Computed values

Mg$_{2}$Rb$_{2}$PSb in P4mm was studied in AM05, where its calculated smallest direct gap equals 1.090 eV. Ba6Bi3IBr2 in C2/m was studied in ωB97X, where its calculated smallest direct gap equals 5.080 eV. Within vdW-DF-C09, Ag2CdZrS4 in I-42m (-1.5% biaxial strain in the (100) plane) (remark: doubtful: this method may have relaxed the cell to another structure than the given one) is found to have a calculated smallest direct gap of 1.329 eV. Within r2SCAN, lead orthogermanate in P1 (at the lattice parameters of SnPb$_{2}$O$_{4}$) is found to have a calculated smallest direct gap of 2.023 eV. Be2HgZnTe4 in Cm was studied in DD-RSH-CAM, where its calculated smallest direct gap equals 2.228 eV. lithium metathiogermanate in Imm2 was studied in BLYP, where its calculated smallest direct gap equals 1.179 eV. zirconium trisulfide in P2$_{1}$/m (+1% strain applied along the [100] axis) was studied in GFN1-xTB (tight binding) (remark: doubtful: it relaxed to a cell whose proportions differ from the given one's by over 8%), where its calculated smallest direct gap equals 1.165 eV. Experiment gives unstrained ZrS3 (ZrSe3 type, P21/m) a smallest direct gap of 2.57 eV (single crystal, E perpendicular to b, optical absorption). Within r2SCAN, strontium orthogermanate in P2$_{1}$/m (external pressure of 2 GPa) is found to have a calculated smallest direct gap of 4.538 eV. Within PBEsol+D3(BJ), antiperovskite Mg$_{3}$NSb (external pressure of 6 GPa) is found to have a calculated smallest direct gap of 0.882 eV. Experiment gives Mg3NSb (Pm-3m) a smallest direct gap of 1.3 eV (film, 295 K, optical absorption onset). antifluorite rubidium sulphide was studied in WC, where its calculated smallest direct gap equals 2.491 eV. Within AM05, delafossite copper indium oxide in R-3m is found to have a calculated smallest direct gap of 0.716 eV. Within WC, Lu$_{4}$Ba$_{3}$O$_{9}$ in R32 (applied [11-20]–[1-100] shear of +1.8%) is found to have a calculated smallest direct gap of 3.086 eV. Experiment gives unstrained Lu4Ba3O9 (R3) a band gap of 5.64 eV (powder, diffuse reflectance). ilmenite-type zinc metagermanate was studied in evGW@r²SCAN, where its calculated smallest direct gap equals 5.698 eV. Within M06-2X, CuAuAl2S4 in I-4 is found to have a calculated smallest direct gap of 5.350 eV. Sc2InGaO6 in P-3m1 (-3% uniaxial strain along [0001], other dimensions held) was studied in vdW-DF-C09, where its calculated smallest direct gap equals 2.164 eV. Within PBEsol, Lu4C3 in I-43d is found to have a calculated smallest direct gap of 0.358 eV. Within HSE06, Ca$_{2}$SrSb$_{2}$ in P-3m1 is found to have a calculated smallest direct gap of 2.379 eV. Within HSE06, LiSrSb in P-6m2 is found to have a calculated smallest direct gap of 1.552 eV. Within TASK, Hg$_{3}$K$_{3}$Rb$_{3}$Te$_{2}$Se in Imm2 (external pressure of 4 GPa) is found to have a calculated smallest direct gap of 3.283 eV. Within r2SCAN, ZnCd$_{2}$MgTe$_{4}$ in R3m is found to have a calculated smallest direct gap of 1.354 eV. Within HSE12s, BeCaSi in F-43m is found to have a calculated smallest direct gap of 1.874 eV and a hole mass (harmonic mean over directions) of 0.426 m_e. Mg4ZnSe2Te3 in R3m was studied in LDA, where its calculated smallest direct gap equals 0.818 eV. Within optB88-vdW, Sn$_{2}$HfS$_{5}$Se in Cm (-1.5% strain applied along the [001] axis) is found to have a calculated smallest direct gap of 0.400 eV. phenacite-type germanium(IV) nitride was studied in M06-SX, where its calculated smallest direct gap equals 4.315 eV.